DFT results

[r²SCAN] MgAl2O4 spinel [Fd-3m], (100) surface: ionization energy = 6.5 eV
[r²SCAN] tetragonal BiLaCa3Te3 [P4/mmm] (remark: without spin-orbit coupling): computed band gap = 0.2 eV
[r²SCAN] cubic TaHf3C4 [Pm-3m], (100) face: surface energy = 1.8 J/m2
[r²SCAN] Ti3Mo4C7 [R3m], (01-15) surface: surface energy = 2.9 J/m2
[r²SCAN] rhombohedral TiHfBiAgO6 [R3]: energy of formation = -2.4 eV/atom
[r2SCAN+rVV10] tetragonal BiSn2Li5 [P4/mmm]: net moment = 0.0 μB/atom
[r2SCAN with the gap of HSE06, with independent particles] brannerite-type zinc metavanadate, gap: HSE06, wavelength: 193, period: 100, width: 30, height: 150: film's refractive index n at 193 nm = 2.04, film's extinction coefficient k at 193 nm = 1.17
[HSE] rhombohedral AlCdGe3Si3AsS [R3m]: computed band gap = 1.2 eV
[HSE] orthorhombic Ga4ZnFe2Ge [Pnnm]: computed least direct gap = 1.20 eV
[r²SCAN] orthorhombic AlZn2Cu7 [Amm2]: net moment = 0.0 μB/atom
[r²SCAN] chalcopyrite BeSiAs2 [I-42d], (102) surface: surface energy = 1.1 J/m2
[Boltzmann equation in r2SCAN] calcite-type gallium borate, temperature: 300: mean lattice thermal conductivity at 300 K by the Boltzmann equation in r2SCAN = 17.09 W/(m K), lattice thermal conductivity in its worst direction at 300 K by the Boltzmann equation in r2SCAN = 16.91 W/(m K), ratio of the best direction's lattice thermal conductivity to the worst's at 300 K by the Boltzmann equation in r2SCAN = 1.03, mean width of the phonons, as a share of their frequency, at 300 K by the Boltzmann equation in r2SCAN = 1.09 %, share of the lattice thermal conductivity that is tunnelling between modes at 300 K by the Boltzmann equation in r2SCAN = 2.10 %
[r²SCAN] rhombohedral Ta2Al2BeO9 [R-3c]: bulk modulus = 256 GPa
[r²SCAN] rhombohedral BiBa4Sb3O12 [R-3]: density = 7.05 g/cm³, energy above competing phases = 36 meV/atom, cohesive energy = 4.82 eV/atom
[harmonic phonons in HSE06 (as a correction to r2SCAN's)] SrO2 [I4/mmm], element: Sr: lowest optical phonon at Γ (negative if imaginary) by HSE06 = 91 cm⁻¹, highest phonon at Γ without the LO shift by HSE06 = 976 cm⁻¹, lowest phonon among the waves that double the cell (negative if imaginary) by HSE06 = -65 cm⁻¹, most imaginary phonon (negative, or 0 if there is none) by HSE06 = -65 cm⁻¹, top of the phonon spectrum by HSE06 = 976 cm⁻¹; vs experiment: highest zone-centre phonon 865 cm⁻¹ (powder, Raman)
[Boltzmann equation in r2SCAN+rVV10] TlCuSe4 [P21/c]: share of the lattice thermal conductivity that is tunnelling between modes at 300 K by the Boltzmann equation in r2SCAN = 31.00 %, ratio of the best direction's lattice thermal conductivity to the worst's at 300 K by the Boltzmann equation in r2SCAN = 2.18, lattice thermal conductivity in its worst direction at 300 K by the Boltzmann equation in r2SCAN = 0.25 W/(m K), mean width of the phonons, as a share of their frequency, at 300 K by the Boltzmann equation in r2SCAN = 5.00 %, mean lattice thermal conductivity in r2SCAN with dispersion forces at 300 K = 0.36 W/(m K)